Crystal  Symmetry  System  Functional  Remark  Result  lab value
trigonal SnCuAu2  P3m1  -  DFT (r2SCAN)  doubtful  mean Fermi velocity ⟨v_F⟩ 9.113 10⁵ m/s  -
L12 AuAg3  -  -  DFT (r2SCAN)  doubtful  mean Fermi velocity ⟨v_F⟩ 11.34 10⁵ m/s  -
CoSe  P63/mmc  -3.6% uniaxial strain along [0001], other dimensions held  DFT-PBE  doubtful  mean Fermi velocity ⟨v_F⟩ 3.461 10⁵ m/s  -
CdIn  Pmmn  -4.5% biaxial strain in the (001) plane, other dimensions held  DFT-PBE  doubtful  mean Fermi velocity ⟨v_F⟩ 12.61 10⁵ m/s  -
TlInNP  R3m  at 3 GPa  PBE+D3(BJ)  doubtful  mean Fermi velocity ⟨v_F⟩ 3.974 10⁵ m/s  -
AuIn3  Immm  -  r²SCAN+rVV10  doubtful  mean Fermi velocity ⟨v_F⟩ 12.02 10⁵ m/s  -
L12-ordered AgCu3  -  +2% biaxial strain parallel to (001), zero out-of-plane strain  AM05  doubtful  mean Fermi velocity ⟨v_F⟩ 8.732 10⁵ m/s  -
cubic Sn  Pm-3m  -  DFT (LDA)  -  mean Fermi velocity ⟨v_F⟩ 13.45 10⁵ m/s  -
TiSi  P63/mmc  -  DFT (r2SCAN)  -  mean Fermi velocity ⟨v_F⟩ 3.901 10⁵ m/s; G_H 48.16 GPa; VRH-averaged elastic modulus E 126.9 GPa; relative energy vs. the Pnma polymorph 390.7 meV/atom; polycrystalline Poisson's ratio ν (Hill average) 0.317  TiSi (Pnma): Young's modulus = 264 GPa (polycrystal, nanoindentation at 50 mN)
cubic SiPb  Pm-3m  -  SCAN  doubtful  mean Fermi velocity ⟨v_F⟩ 13.00 10⁵ m/s; relative energy vs. the I-4m2 polymorph 114.4 meV/atom  -
AuCu3-type In3Sc  Pm-3m  -2.4% uniaxial strain parallel to [111]  DFT-PBEsol  doubtful  mean Fermi velocity ⟨v_F⟩ 5.692 10⁵ m/s  -
tetragonal PbCuO2  P4mm  P = 3 GPa  DFT-PBE  -  mean Fermi velocity ⟨v_F⟩ 4.614 10⁵ m/s  -
Heusler FeCo2Si  -  -  DFT-PBE  -  mean Fermi velocity ⟨v_F⟩ 3.013 10⁵ m/s; G_H 88.34 GPa; VRH-averaged elastic modulus E 231.6 GPa; C11 268.3 GPa; C12 172.3 GPa; C44 132.8 GPa  -
NaBiTe2  P4/mmm  -  rSCAN  doubtful  mean Fermi velocity ⟨v_F⟩ 3.339 10⁵ m/s  -
LaIn3  Pm-3m  -  DFT-PBEsol  doubtful  mean Fermi velocity ⟨v_F⟩ 5.822 10⁵ m/s  -
tetragonal PbSn2Y  P4/mmm  -  DFT-PBE  doubtful  mean Fermi velocity ⟨v_F⟩ 6.115 10⁵ m/s  -
L11 CuNi  -  -  DFT (r2SCAN)  -  mean Fermi velocity ⟨v_F⟩ 3.975 10⁵ m/s  -
tetragonal GaInP2  P4/mmm  -  DFT-PBE  doubtful  mean Fermi velocity ⟨v_F⟩ 9.672 10⁵ m/s  -
tetragonal SnCdS2  P4mm  P = 2 GPa  DFT (LDA)  -  mean Fermi velocity ⟨v_F⟩ 4.879 10⁵ m/s  -
orthorhombic CuAgCo  Imm2  P = 1.5 GPa  DFT (LDA)  -  mean Fermi velocity ⟨v_F⟩ 2.234 10⁵ m/s; spin polarization ratio near the Fermi energy -77.51 %; largest single-site spin moment (m_max) 1.632 μB  -
SrCuOS  Pmmm  on the lattice of CaCuOS  DFT-PBEsol  -  mean Fermi velocity ⟨v_F⟩ 5.327 10⁵ m/s  -
tetragonal Ni2NH  P-4m2  P = 4 GPa  DFT (r2SCAN)  -  mean Fermi velocity ⟨v_F⟩ 1.784 10⁵ m/s  -
trigonal PdSTe  P3m1  -  PBE+D3(BJ)  doubtful  mean Fermi velocity ⟨v_F⟩ 5.207 10⁵ m/s  -
cubic AlTlMg2  F-43m  in the Mg2TlIn lattice  DFT (r2SCAN)  doubtful  mean Fermi velocity ⟨v_F⟩ 9.331 10⁵ m/s  -